DFT results

CuCr2V in #67 | DFT (r2SCAN) | formation energy 0.04 eV per atom
FeTcTh2 in #38 | DFT (r2SCAN) | formation energy 0.04 eV per atom
Ga4MnV7N4 in #186 | DFT (r2SCAN) | formation energy -0.82 eV per atom
TaRuO5 in #55 | DFT (r2SCAN) | formation energy -1.96 eV per atom
Ba4As2Te in I-42d | r2SCAN+rVV10 | formation energy -1.61 eV per atom
SnZrGe in #63 | DFT (r2SCAN) | formation energy -0.49 eV per atom
AgCaTe2 in #5 | DFT (r2SCAN) | formation energy -0.98 eV per atom
Zn3Ge3N4 in #1 | DFT (r2SCAN) | formation energy -0.19 eV per atom
TbTe in #129 | DFT (r2SCAN) | formation energy -1.56 eV per atom; vs lab value: TbTe (Fm-3m): formation enthalpy -340 kJ/mol (powder, 298 K, EMF of concentration cells)
TiSr2SiO6 in #19 | r2SCAN+rVV10 | formation energy -3.35 eV per atom
Mn2Mg3N4 in #10 | DFT (r2SCAN) | formation energy -0.65 eV per atom
Zn3Ti2Ge in #63 | DFT (r2SCAN) | formation energy -0.36 eV per atom